DFT results

Within DFT-LDA, a (010) slab of Mn2B (dimanganese boride) [Fddd] (5.3 Å thick) (remark: doubtful) is found to have a density of states N(E) averaged over approximately E_F ± 0.2 eV of 1.089 states/eV per atom, a spin polarization around the Fermi energy of 4.97 % and a highest spin magnetic moment among all atomic sites of 3.346 μB.
Within r2SCAN meta-GGA, a (11-20) slab of Al3BN2P2 [P3m1] (6.6 Å thick) is found to have an average nearest-neighbor distance of 1.825 Å, a film thickness (nucleus to nucleus) of 6.407 Å and a shortest nearest-neighbor distance of 1.409 Å.
Ti3Te4 [C2/m] was studied in r2SCAN+SOC, where its density of states N(E) averaged over approximately E_F ± 0.2 eV equals 0.846 states/eV per atom.
Within PET-OMat-S (machine-learned potential), P substituting for S in CaCu2GeS4 [I-42m] (1 in 16) is found to have a ΔE_sub of 1.2 eV.
Cu11Sc13B2O26 [P1] (closely spaced dopants) was studied in HSE06 hybrid DFT, where its calculated max. energy gap near E_F equals 1.416 eV and its calculated gap between the highest occupied and lowest unoccupied levels equals 1.398 eV.
Within r2SCAN meta-GGA, Sc_{La} in TaLaBa2O6 [R-3] (substituted fraction x = 1/4) is found to have a lattice parameter a of 6.065 Å, a length of lattice vector c of 14.72 Å, a mean dopant-site bond length (CN = 6) of 2.205 Å and a volume change per atom of -3.539 %.
Within SG4, Ga_{Zn} (site 1 of 3) in SnZn4Ag3Sr2 [C222] (substituted fraction x = 1/12) is found to have a density of states N(E) averaged over approximately E_F ± 0.4 eV of 0.449 states/eV per atom.
Within DFT (PBEsol), the (10-11) surface of Ru3Co2Ni2 [R-3m] (8.9 Å film) is found to have a WF of 4.8 eV.
A (110) slab of PtSrBa [F-43m] (10.5 Å thick) was studied in HLE17, where its WF equals 2.4 eV.
Within DFT (PBEsol), LaTiSnO6 [I-4] is found to have a density of states N(E) averaged over approximately E_F ± 0.4 eV of 0.687 states/eV per atom.
Within HSE03, the (11-20) surface of TiTaNb2C3 [R3m] (6.2 Å film) is found to have a WF of 3.5 eV.
Within r2SCAN meta-GGA, a (110) slab of AlOs [Pm-3m] (10.6 Å thick) is found to have a density of states N(E) averaged over approximately E_F ± 0.2 eV of 0.854 states/eV per atom.
Within HSE06 hybrid DFT, a neutral K vacancy (18-fold site) in K3Cu3As2 [R-3m] (32-atom cell, from the pure elements) (remark: doubtful: it includes the strain energy of another functional's geometry) is found to have a defect formation enthalpy ΔH_f of 2.0 eV.
Within DFT (PBEsol), Ga_{Si} (site 9 of 11) in Ge4Si11C [Pm] (substituted fraction x = 1/22) is found to have a density of states N(E) averaged over approximately E_F ± 0.4 eV of 0.148 states/eV per atom.
Ga5Ru6Ta [Cmmm] was studied in PET-MAD-S 1.6 (machine-learned potential), where its enthalpy of formation equals -0.4 eV/atom.
A neutral Se vacancy (next to 2 Ti and 1 W) in W2TiMoSe8 [Pmm2] (24-atom cell, from the pure elements) was studied in r2SCAN+rVV10, where its defect formation enthalpy ΔH_f equals 2.1 eV.
Within r2SCAN meta-GGA, Rh_{i}^{0} in AuRh2Ba5 [Fmmm] (32-atom host supercell) is found to have a largest displacement magnitude among host-lattice atoms of 0.569 Å.
W3Ta3Si2Ge [P-62m] was studied in r2SCAN-L, where its density of states N(E) averaged over approximately E_F ± 0.4 eV equals 0.379 states/eV per atom and its E_mix (ref. TaWSi and TaWGe, both P-62m) equals 52.11 meV/atom.
Within r2SCAN meta-GGA, the (10-10) surface of Y3MnAl3Ge2 [P-62m] (6.0 Å film) (remark: not the ground state) is found to have a surface energy per unit area of 1.3 J/m².
A (001) slab of SnGe5 [P2_1/m] (H-terminated 10.1 Å slab) was studied in r2SCAN meta-GGA, where its VBM depth below vacuum equals 4.5 eV.
Mn2FeRuNi2Ga2 [P-4m2] was studied in SevenNet-0 (machine-learned potential), where its E_mix (ref. MnRuNiGa and MnFeNiGa, both F-43m) equals 4.498 meV/atom.
Li2MnBr5 [Cm] was studied in RS-DDH, where its calculated gap between the highest occupied and lowest unoccupied levels equals 2.281 eV and its highest spin magnetic moment among all atomic sites equals 3.996 μB.
HfZr2Fe9 [R-3m] was studied in r2SCAN meta-GGA, where its enthalpy of formation equals -0.1 eV/atom.
Within DFT (PBEsol), a (101) slab of ZnMn2Zr3 [P4/mmm] (6.0 Å thick) is found to have a density of states N(E) averaged over approximately E_F ± 0.2 eV of 1.085 states/eV per atom, a spin polarization around the Fermi energy of 3.21 % and a highest spin magnetic moment among all atomic sites of 3.407 μB.
Within DFT (PBEsol), a (100) slab of GdCsTe4 [P4/nbm] (6.8 Å thick) is found to have a magnetic moment per atom of 1.2 μB per atom.
Within r2SCAN meta-GGA, Ca_{Mg} in CuAuMgO4 [Imma] (substituted fraction x = 1/4) is found to have a lattice parameter a of 5.469 Å, a lattice constant b of 5.849 Å, a length of lattice vector c of 12.10 Å, a mean dopant-site bond length (CN = 4) of 2.205 Å and a volume change per atom of 3.743 %.
Within DFT (PBEsol), MnGa3 [P42/mnm] is found to have an enthalpy of formation of -0.2 eV/atom.
V_{P}^{0} in InPt4P [P4/mmm] (24-atom supercell, referenced to the pure elements) was studied in DFT (PBEsol), where its defect formation enthalpy ΔH_f equals 3.2 eV.
Within HSE12s, AlAuLa [Imm2] is found to have a density of states N(E) averaged over approximately E_F ± 0.2 eV of 0.478 states/eV per atom.
P_{S} (2-fold site) in PtGeS2Se [C2/m] (12.5% P-doped) was studied in r2SCAN+SOC, where its net magnetic moment of the simulation cell (spin only) equals 0.992 μB, its highest spin magnetic moment among all atomic sites equals 0.354 μB and its maximum absolute site-resolved orbital moment m_orb equals 0.005 μB.
A substitutional vanadium impurity at the W site in hR24-tungsten triboride [R-3m] (12.5% V-doped) was studied in DFT-LDA, where its density of states N(E) averaged over approximately E_F ± 0.4 eV equals 0.096 states/eV per atom.
Within DFT (PBEsol), BC8 elemental silicon is found to have a lattice parameter a of 6.607 Å. In the lab, Si (Ia-3) shows a = 6.628 Å (polycrystal, X-ray diffraction).